According to PET-OMAD-S (machine-learned potential), B3AlN2As2 (P3m1) has an E_f of -0.2 eV/atom.
According to MEAM (force field), tetragonal Ni-Pd compound Ni5Pd3 (I4/mmm) (+1% biaxial (001) strain at constant perpendicular cell length) has a strain energy of 3.088 meV atom⁻¹ and an avg. in-plane stress (+ = tension) of 3.806 GPa.
At the PBE+U level, cubic Eu3Ir4Ge4 (europium iridium germanide) (I-43m) shows a net magnetization of 1.9 μB/atom.
At the rev-vdW-DF2 level, Ge4S2SeTe (Pm) (remark: doubtful) shows an electron band mass of 0.43 m₀.
According to PBE+D3(BJ), rhombohedral zinc silicon nitride (R-3m) has a Debye characteristic temperature from elastic data of 814.1 K.
At the SCAN level, Rh3Pb2S2 (R-3m) (remark: doubtful: it includes the strain energy of another functional's geometry) shows an E_f of -0.4 eV/atom.
According to r2SCAN, ZrTi3N4 (I4/mmm) (remark: doubtful: it includes the strain energy of another functional's geometry) has a ΔE relative to the P4/mmm configuration of 5.995 meV atom⁻¹.
According to PBE, monoclinic Y6TaNbO14 (yttrium tantalum niobium oxide) (C2/m) has an average volume per atom of 13 Å³/atom.
According to WC, KNaGa2Te4 (I422) has a calculated minimum vertical band gap of 0.519 eV.
At the PBE+D3(BJ) level, 2H-tantalum disulfide shows a length of lattice vector a of 3.301 angstrom, a unit cell dimension c of 12.04 angstrom, a density of 7.162 g/cc, an average nearest-neighbor distance of 2.467 angstrom, a minimum distance from Ta to its nearest neighbors of 2.467 angstrom and a longest Ta bond length in the first coordination shell of 2.467 angstrom. As measured, it has a = 3.316, c = 12.07 Å and a density of 6.86 g/cm³ (hexagonal).
At the PBEsol level, orthorhombic Mg2Zn3O5 (magnesium zinc oxide) (Imm2) (+0.5% (010) biaxial strain) shows a length of lattice vector a of 3.249 angstrom, a lattice constant b of 16.01 angstrom, a unit cell dimension c of 4.583 angstrom, a density of 4.523 g/cc, an average nearest-neighbor distance of 1.974 angstrom and a minimum distance from Zn to its nearest neighbors of 1.972 angstrom.
According to PBE+U, LuMn3Ni4O12 (Im-3) has a net magnetization of 0.8 μB/atom.
At the PBE+D3(BJ) level, γ-germanium nitride (Fd-3m) shows an average volume per atom of 10 Å³/atom.
At the PET-OMat-S (machine-learned potential) level, trigonal Ni-Ag-In compound NiAg2In (P3m1) shows an E_f of 0.1 eV/atom.
At the PBE level, InCu7O4 (C2/m) (+1.5% biaxial strain in the (001) plane) shows an average volume per atom of 15 Å³/atom.
According to SevenNet-0 (machine-learned potential), cubic DyPbSrSbO6 (F-43m) has a lowest Γ-point phonon frequency excluding acoustic modes (imaginary reported as negative) of -163.9 cm^-1.